First-principles data

compound & space group & case & theory & remark & atomic volume [Å^3/atom] & measured \\
\hline
Ta$_{2}$W$_{3}$ & Fmmm & - & PBEsol & - & 16 & - \\
Tl$_{2}$Cu$_{2}$SnS$_{4}$ & Ibam & - & PBEsol & - & 22 & volume = 22.58 Å³/atom (175 K, diffraction) \\
molybdenum trioxide (MoO$_{3}$) & Cmcm & at 2 GPa & rev-vdW-DF2 & - & 12 & MoO3 (Pnma) at ambient pressure: volume = 12.68 Å³/atom (diffraction) \\
MoVN$_{2}$ & P4/mmm & at 2.5 GPa & LDA & - & 9 & - \\
tetragonal barium titanate & - & - & PBEsol & - & 13 & volume = 12.81 Å³/atom (298 K, diffraction) \\
bismuth (Bi) & P4/nmm & at 1.5 GPa & PBEsol & doubtful: the cell may not be fully relaxed & 32 & Bi (R-3m) at ambient pressure: volume = 35.38 Å³/atom (diffraction) \\
Mn$_{4}$ZnO$_{8}$ & C2/m & +1.6% biaxial strain in the (001) plane & PBE & - & 12 & - \\
AsGa$_{2}$AlN$_{4}$ & P$\bar{4}$m2 & - & PET-OMAD-S (machine-learned potential) & - & 12 & - \\
orthorhombic perovskite lanthanum manganite & - & +1.6% biaxial strain in the (001) plane & SevenNet-l3i5 (machine-learned potential) & - & 13 & unstrained LaMnO3 (Pnma): volume = 12.12 Å³/atom (diffraction) \\
Bi2Te2Se & R3m & -0.8% uniaxial strain along [1-100] & PET-OMat-S+D3(BJ) (machine-learned potential) & - & 32 & - \\
ordered PbHf$_{0.5}$Ti$_{0.5}$O$_{3}$ & P4mm & at 10 GPa & PBE & - & 13 & - \\
trigonal tellurium & P3$_{2}$21 & +1.6% biaxial strain in the (0001) plane & PET-MAD-S 1.6+D3(BJ) (machine-learned potential) & - & 36 & unstrained Te (P3221): volume = 33.77 Å³/atom (diffraction) \\
SnO2 & I4/m & - & PBE & - & 16 & SnO2 (P42/mnm): volume = 11.91 Å³/atom (diffraction) \\
Nb3MoS4Se4 & Pm & - & PBE+D3(BJ) & - & 20 & - \\
tungsten trioxide (WO$_{3}$) & Pm$\bar{3}$m & - & WC & - & 14 & WO3 (P21/c): volume = 13.22 Å³/atom (diffraction) \\
In$_{2}$BN$_{3}$ & P6$_{3}$mc & - & PBEsol & - & 12 & - \\
B2 TiOs & - & - & r2SCAN & - & 15 & volume = 14.47 Å³/atom (diffraction) \\
Nb2CN & Cmmm & Cmmm order & PBE & - & 11 & - \\
Ag$_{9}$InSn$_{2}$ & P$\bar{6}$m2 & - & optB88-vdW & - & 20 & - \\
ordered Ga$_{1.5}$Al$_{0.5}$O$_{3}$ & Cm & -1.5% biaxial strain in the (010) plane & MACE-MPA-0+D3(BJ) (machine-learned potential) & - & 10 & - \\
PbSi$_{5}$N$_{8}$ & R$\bar{3}$m & +4.5% biaxial strain in the (0001) plane & PBE & - & 10 & - \\
Mn$_{3}$PtNi$_{2}$Sb$_{3}$ & P3m1 & -2% biaxial strain in the (0001) plane & PBEsol & - & 17 & - \\
ordered In$_{0.5}$Ga$_{0.5}$As & P3m1 & - & RPBE & - & 28 & - \\
SrPbRu2O6 & Pmma & Pmma order with 67% unlike pairs & MACE-MPA-0 (machine-learned potential) & - & 13 & - \\
PdIn & Pm-3m & at 9 GPa & PET-OMAD-S (machine-learned potential) & - & 16 & - \\
ordered Sn$_{0.375}$Si$_{0.625}$ & R3m & +0.8% biaxial strain in the (0001) plane & MACE-MPA-0 (machine-learned potential) & - & 26 & - \\
IrCu$_{2}$Ti & F$\bar{4}$3m & - & PBE & - & 14 & - \\
IrCo$_{2}$Al & Immm & -1% uniaxial strain along [100] & MACE-MPA-0 (machine-learned potential) & - & 12 & - \\
Ba$_{2}$CaWS$_{6}$ & I4/m & -1% biaxial strain in the (001) plane & PBE & - & 25 & - \\
Cd$_{3}$Pb$_{3}$S$_{5}$Se & P3m1 & - & MACE-MPA-0 (machine-learned potential) & - & 31 & - \\
PbSrSn$_{2}$O$_{6}$ & P4/mmm & - & PBEsol & - & 13 & - \\
InAlN2 & Cm & - & r2SCAN & - & 13 & - \\